{"formula": "ZrNa2I6", "sg": "P-31m", "xc": "DFT-r2SCAN", "formation enthalpy [eV atom⁻¹]": -1.22}
{"formula": "CdLuCI", "sg": "P-3m1", "xc": "r²SCAN+D4", "V/N [Å³ per atom]": 21.9}
{"formula": "MoNbCsO6", "sg": "Ima2", "xc": "HSE06, of the electrons alone, at long wavelengths", "refractive index anisotropy (Δn)": 0.188, "optical index n": 2.034}
{"formula": "AgBiS2 (silver bismuth sulfide)", "sg": "R-3m", "xc": "r²SCAN with spin-orbit coupling", "VBM spin splitting (r2SCAN) [meV]": 0.000, "Rashba spin-orbit coupling strength at the top of the valence band in r2SCAN [eV Å]": 0.00, "CBM spin splitting (r2SCAN) [meV]": 0.000, "Rashba parameter at the conduction band minimum (r2SCAN) [eV Å]": 0.00, "valence-band-edge valley splitting calculated with r²SCAN [meV]": 0.000}
{"formula": "K2SnS3 (potassium trithiostannate)", "sg": "Cmc2_1", "xc": "DD-r²SCANH with spin-orbit coupling", "Eg^dir − Eg (DD-r2SCANH) [eV]": 0.00}
{"formula": "Hf7O10F8", "sg": "Pc", "xc": "DFT-HSE06", "computed band gap Eg [eV]": 5.81}
{"formula": "ZnCN2 (zinc cyanamide)", "sg": "I-4m2", "lab value": "ZnCN2 (I-42d): band gap 4.32 eV (indirect gap)", "xc": "DFT-r2SCAN", "computed band gap Eg [eV]": 3.25}
{"formula": "L12 MgAg3", "sg": "Pm-3m", "xc": "PBEsol with the coupling to phonons", "Sommerfeld constant γ [mJ/(mol K²)]": 3.21}